{"formula": "BeO", "sg": "P42/mnm", "case": "(001) surface, 4.0 Å film", "xc": "RPBE+D3", "VBM depth below vacuum [eV]": 6.21}
{"formula": "titanium dioxide (TiO₂)", "sg": "#62", "case": "(001)-oriented surface, 18.0 Å thick", "xc": "MACE-MPA-0 (machine-learned potential)", "remark": "doubtful", "surface energy γ [J/m²]": 0.84, "experiment": "TiO2 (rutile, P42/mnm): mean surface energy = 2.2 J/m² (surface enthalpy)"}
{"formula": "GeBi₂Te₄", "sg": "#166", "case": "freestanding sheet, thickness of 2 layers", "xc": "rVV10", "average nearest-neighbor distance [Å]": 3.086, "geometric thickness (center to center of the outermost atoms) [Å]": 25.18, "average layer-to-layer distance [Å]": 14.01}
{"formula": "LiI", "sg": "Fm-3m", "case": "(110) surface, 6.4 Å film", "xc": "r2SCAN meta-GGA", "surface energy γ [J/m²]": 0.26}
{"formula": "hexagonal diamond Sn", "sg": "P63/mmc", "case": "(10-10) surface, 4.0 Å film, hydrogen-capped", "xc": "PBE+D3", "remark": "doubtful: it includes the strain energy of another functional's geometry", "surface energy referenced to the bulk and molecular H₂ [J/m²]": 0.477}
{"formula": "ZrNi₄As₂", "sg": "#136", "case": "(001)-oriented surface, 5.6 Å thick", "xc": "DFT (PBEsol)", "average nearest-neighbor distance [Å]": 2.362, "slab thickness between the outermost nuclei [Å]": 4.035, "shortest interatomic contact [Å]": 2.263}
{"formula": "niobium diselenide (NbSe₂)", "case": "freestanding sheet, at an in-plane biaxial strain of -0.75%", "xc": "DFT-LDA", "cell parameter a [Å]": 3.374, "geometric thickness (center to center of the outermost atoms) [Å]": 3.343}
{"formula": "Y₂GeSiO₇", "sg": "#8", "xc": "HSE06@PBE", "calculated widest gap in the density of states around E_F [eV]": 6.115, "calculated HOMO-LUMO gap [eV]": 6.115}
{"formula": "Ta₂PdSe₆", "sg": "#12", "xc": "DFT-LDA", "mean density of states in a window of roughly ±0.2 eV centred on E_F [states/eV per atom]": 0.149}
{"formula": "HfSSe", "sg": "P3m1", "case": "sheet, 2 layers", "xc": "RPBE", "VBM depth below vacuum [eV]": 5.63}
{"formula": "Na2Bi2S3Te", "sg": "Cm", "xc": "RPBE", "remark": "doubtful: it includes the strain energy of another functional's geometry", "E_f [eV/atom]": -0.63}
{"formula": "Sc₅AlN₆", "sg": "#12", "case": "(100)-oriented surface, 9.4 Å thick", "xc": "DFT (PBE)", "surface energy γ [J/m²]": 2.50}
{"formula": "Nb₂SnWS₄Se₄", "sg": "#25", "xc": "PET-OMAD-S (machine-learned potential)", "remark": "doubtful: it includes the strain energy of another functional's geometry", "E_f [eV/atom]": -0.64}
{"formula": "HgCd₂S₂Se", "sg": "#156", "case": "(112̄0)-oriented surface, 6.3 Å thick", "xc": "PBE+D3(BJ)", "remark": "doubtful: it includes the strain energy of another functional's geometry", "surface energy γ [J/m²]": 0.48}
{"formula": "testibiopalladite (PdSbTe)", "case": "cobalt-for-palladium substitution (Co_Pd), site fraction 1/8", "xc": "DFT (PBE)", "ΔE_sub [eV]": 0.63}
{"formula": "WMo₂", "sg": "#164", "case": "(0001)-oriented surface, 13.6 Å thick", "xc": "r2SCAN meta-GGA", "mean density of states in a window of roughly ±0.2 eV centred on E_F [states/eV per atom]": 0.786}
{"formula": "strontium disilicide (SrSi₂)", "sg": "#213", "case": "(001)-oriented surface, 4.9 Å thick", "xc": "DFT (PBE)", "workfunction [eV]": 3.33}
{"formula": "indium antimonide (InSb)", "sg": "#205", "case": "(001)-oriented surface, 11.9 Å thick", "xc": "r2SCAN meta-GGA", "calculated direct band gap [eV]": 0.515, "experiment": "bulk InSb (ZnS type, F-43m): band gap = 0.17 eV (298 K)"}
{"formula": "GeSiO4", "sg": "P21/c", "case": "(010) surface, 4.3 Å film", "xc": "DFT-LDA", "remark": "doubtful: it includes the strain energy of another functional's geometry", "surface energy γ [J/m²]": 1.53}
{"formula": "CaGaGe", "sg": "#194", "case": "aluminum-for-germanium substitution (Al_Ge), site fraction 1/12", "xc": "SevenNet-l3i5 (machine-learned potential)", "ΔE_sub [eV]": 0.48}
{"formula": "ScBSe3", "sg": "I-4m2", "case": "(100) surface, 5.4 Å film", "xc": "DFT-LDA", "mean density of states in a window of roughly ±0.2 eV centred on E_F [states/eV per atom]": 0.512}
{"formula": "NbPSe", "sg": "C2/m", "xc": "DFT (PBE)", "mean density of states in a window of roughly ±0.4 eV centred on E_F [states/eV per atom]": 0.490}
{"formula": "MoRu₂Al", "sg": "#225", "case": "gallium-for-aluminum substitution (Ga_Al), site fraction 1/8", "xc": "AM05", "mean density of states in a window of roughly ±0.4 eV centred on E_F [states/eV per atom]": 0.763}
{"formula": "monoclinic ZrO2", "sg": "P21/c", "case": "(010) surface, 10.4 Å film", "xc": "DFT (PBE)", "remark": "doubtful: it includes the strain energy of another functional's geometry", "surface energy γ [J/m²]": 2.23, "experiment": "ZrO2 (monoclinic, P21/c): mean surface energy = 2.9 J/m² (surface enthalpy, hydrated surface, averaged over facets, calorimetry on nanoparticles)"}
{"formula": "β-silicon nitride", "case": "germanium-for-nitrogen substitution (Ge_N) (site 1 of 2), site fraction 1/16", "xc": "mBJ", "M_tot per cell [μB]": 1, "maximum spin magnetic moment on a single atom [μB]": 0.230}
{"formula": "PdNi", "sg": "#59", "case": "(001)-oriented surface, 21.6 Å thick", "xc": "EAM (force field)", "surface energy γ [J/m²]": 1.76}
{"formula": "HfSiC₂", "sg": "#156", "case": "(112̄0)-oriented surface, 8.3 Å thick", "xc": "DFT (PBEsol)", "calculated VBM–CBM gap [eV]": 0.93}
{"formula": "aluminum antimonide (AlSb)", "xc": "MACE-MPA-0 (machine-learned potential)", "Hill-averaged shear modulus G_H [GPa]": 25.00, "Hill-averaged Young's modulus [GPa]": 64.91, "C11 [GPa]": 76.26, "C12 [GPa]": 42.34, "C44 [GPa]": 32.43, "experiment": "shear modulus = 31.9 GPa, Young's modulus = 79.4 GPa (zincblende, isotropic polycrystal average), C11 = 89.4 GPa (cubic ZnS structure), C12 = 43.41 GPa (single crystal, 298 K), C44 = 40.76 GPa"}
{"formula": "manganese selenide (MnSe)", "sg": "#166", "xc": "vdW-DF", "maximum spin magnetic moment on a single atom [μB]": 4.290}
{"formula": "rock-salt LaTe", "sg": "Fm-3m", "case": "(001) surface, 6.4 Å film", "xc": "PBE+D3(BJ)", "workfunction [eV]": 3.18}
{"formula": "silver(III) oxide (Ag₂O₃)", "sg": "#43", "case": "(010)-oriented surface, 6.5 Å thick", "xc": "SevenNet-l3i5 (machine-learned potential)", "surface energy γ [J/m²]": 0.83}
{"formula": "w-boron nitride", "case": "(101̄0)-oriented surface, 4.4 Å thick", "xc": "DFT (PBEsol)", "average nearest-neighbor distance [Å]": 1.418, "slab thickness between the outermost nuclei [Å]": 3.966, "shortest interatomic contact [Å]": 1.418}